DFT results

DFT (r2SCAN) predicts that hexagonal Sc₃IrCuNiAl₃ [P6̄2m] (on the lattice of Y3IrCuNiAl3) has a calculated electronic band gap of 0.0 eV. DFT-PBEsol predicts that cubic CuCr₄AlSe₈ [F4̄3m] (+2% uniaxial strain along [110], other dimensions held) has a calculated electronic band gap of 0.0 eV. hybrid DFT (HSE06) predicts that NaCuSe [Cmme] (+1% biaxial strain in the (001) plane) has a calculated electronic band gap of 2.9 eV. DFT-PBEsol predicts that Cu2Co3In3 [P-62m] has a calculated electronic band gap of 0.0 eV. HSEsol gives tetragonal Ti₅Al₁₁ [P4mm] (+3.6% uniaxial strain along [110], other dimensions held) a calculated electronic band gap of 0.0 eV. DFT-PBEsol predicts that tetragonal Tm₂PdPtAs₂ [P4̄m2] has a calculated electronic band gap of 0.0 eV. DFT-PBEsol gives orthorhombic Mn₃Ni₅ [Cmmm] a calculated electronic band gap of 0.0 eV. N12-SX predicts that velikite (Cu₂HgSnS₄) has a calculated electronic band gap of 0.7 eV. In experiments on Cu2HgSnS4 (I-42m), the band gap is 0.83 eV (powder, UV/Vis/NIR diffuse reflectance). hybrid DFT (HSE06) predicts that cubic Ti₃GeO [Pm3̄m] (on the lattice of Ti3PbO) has a calculated electronic band gap of 0.0 eV. hybrid DFT (HSE06) predicts that triclinic BaSrY₂O₅ [P1̄] (P-1 order with 100% unlike pairs) has a calculated electronic band gap of 4.6 eV. DFT-PBEsol gives rhombohedral Ba₂SnAl [R3m] (on the lattice of Ba2GaAl) a calculated electronic band gap of 0.0 eV. DFT-PBEsol predicts that monoclinic Ag₄AuIn₃ [P2/m] (on the lattice of Ag4CuIn3) has a calculated electronic band gap of 0.0 eV. hybrid DFT (HSE06) gives triclinic Rb₂K₂Ag₂AsP [P1] a calculated electronic band gap of 1.9 eV. HSE12s predicts that tetragonal TiCu₂Zn [P4/mmm] (on the lattice of MnCu2Zn) has a calculated electronic band gap of 0.0 eV. evGW@r2SCAN gives tetragonal Bi₂Sb₄O₈BrCl [I4/mmm] a calculated electronic band gap of 1.7 eV. HISS+SOC gives tetragonal Ba₂Pt₃CuSn₄ [P4̄m2] (+1.5% uniaxial strain along [001]) a calculated electronic band gap of 0.0 eV. optB88-vdW gives NiAuCuIn [F-43m] a calculated electronic band gap of 0.0 eV. DD-RSH-CAM predicts that orthorhombic SbNS₂Cl₆ [Immm] (at 6 GPa) has a calculated electronic band gap of 2.8 eV. HSE12s gives tetragonal TiPd₂In [P4/mmm] a calculated electronic band gap of 0.0 eV. DD-PBE0 predicts that monoclinic In₂Si₂O₇ [C2/m] (+1.6% uniaxial strain along [001]) has a calculated electronic band gap of 5.9 eV. DFT (r2SCAN) gives trigonal PtCo₅Ni₄ [P3m1] a calculated electronic band gap of 0.0 eV. hybrid DFT (HSE06) gives orthorhombic HfTi₇N₈O₄ [Imm2] a calculated electronic band gap of 1.8 eV. hybrid DFT (HSE06) gives tetragonal ordered Zr₀.₅Ti₀.₅O₂ [P4̄2₁m] (+2% uniaxial strain along [001], other dimensions held) a calculated electronic band gap of 3.8 eV. Experimentally, unstrained Zr0.5Ti0.5O2 (alloy, Pbcn) has a band gap of 3.65 eV (diffuse reflectance at room temperature). hybrid DFT (HSE06) gives monoclinic HfTi₂PdNi₃P₄ [Pm] (+1% biaxial strain in the (001) plane) a calculated electronic band gap of 0.0 eV. RS-DDH predicts that tetragonal Ca₅Bi₂O₂ [P4/mmm] (+2.4% biaxial strain in the (001) plane) has a calculated electronic band gap of 1.4 eV. hybrid DFT (HSE06) gives orthorhombic Fe₅Ge₂ [Ibam] (-1% biaxial strain in the (001) plane) a calculated electronic band gap of 0.0 eV. optPBE-vdW gives tetragonal CdZnGe₂As₄ [I4̄] (-0.8% uniaxial strain along [001]) a calculated electronic band gap of 0.0 eV. hybrid DFT (HSE06) gives tetragonal SrPbMo₂O₈ [I4̄] (on the lattice of CaPbMo2O8) a calculated electronic band gap of 4.0 eV. DFT (r2SCAN) predicts that tetragonal CuAlTe₂ [I4̄2d] (+3% biaxial strain in the (001) plane) has a calculated electronic band gap of 1.5 eV. Experiment gives unstrained CuAlTe2 (I-42d) a band gap of 2.06 eV. hybrid DFT (HSE06) predicts that tetragonal Al₂SSe₂ [I4₁md] (at 4 GPa) has a calculated electronic band gap of 3.2 eV. HSE12s predicts that tetragonal Hf₄Fe₃Pt [P4/mmm] has a calculated electronic band gap of 0.0 eV. N12 predicts that rhombohedral Ti₃VC₂N₂ [R3̄m] has a calculated electronic band gap of 0.0 eV.